First-principles data

hybrid DFT (HSE06) predicts that SnAgCuY2 in Amm2 (P = 2 GPa) has a calculated VBM–CBM gap of 0.00 eV.

HISS gives Ge2N2O in Cmc21 (under uniaxial strain of +2% in the [010] direction) a calculated VBM–CBM gap of 5.39 eV.

hybrid DFT (HSE06) predicts that Hf3ZrN4 in Pmm2 (on the lattice of Hf3TiN4) has a calculated VBM–CBM gap of 0.00 eV.

hybrid DFT (HSE06) gives LuAu4 in I4/mmm (on the lattice of LaAu4) a calculated VBM–CBM gap of 0.00 eV.

HISS predicts that AlB2 in P6/mmm has a calculated VBM–CBM gap of 0.00 eV.

As measured, unstrained ZnTe (F-43m) has a band gap of 2.26 eV (bulk). DFT (r2SCAN) gives zinc telluride in P6422 (uniaxial ε_[0001] = +2.25%, ε_⊥ = 0) a calculated VBM–CBM gap of 0.96 eV.

hybrid DFT (HSE06) gives RuZn3 in P63/mmc a calculated VBM–CBM gap of 0.00 eV.

mBJ gives KTlPb2Cl6 in R3 (+1% biaxial strain in the (10-10) plane) a calculated VBM–CBM gap of 4.05 eV.

HISS gives HfMg6O8 in Fm-3m a calculated VBM–CBM gap of 7.48 eV.

As measured, GeP (C2/m) has a band gap of 0.9 eV. sX-LDA predicts that germanium monophosphide in P-3m1 has a calculated VBM–CBM gap of 0.00 eV.

DD-RSH-CAM+SOC gives BiAuO2 in C2/m a calculated VBM–CBM gap of 2.13 eV.

hybrid DFT (HSE06) predicts that Au2SiS3 in Cc (on the lattice of Au2GeS3) has a calculated VBM–CBM gap of 2.41 eV.

HSE03 gives CGe9Si2 in P3m1 a calculated VBM–CBM gap of 0.00 eV.

HLE16 predicts that Hg3Cd2Te5 in I-4m2 has a calculated VBM–CBM gap of 0.42 eV.

Experiment gives CdAl2S4 (I-4) a band gap of 3.82 eV (single crystal, 295 K, transmittance and reflectance). rVV10 predicts that cadmium aluminum sulfide in R-3m has a calculated VBM–CBM gap of 1.21 eV.

PBEsol+SOC gives rhombohedral caesium germanium chloride a calculated VBM–CBM gap of 2.07 eV.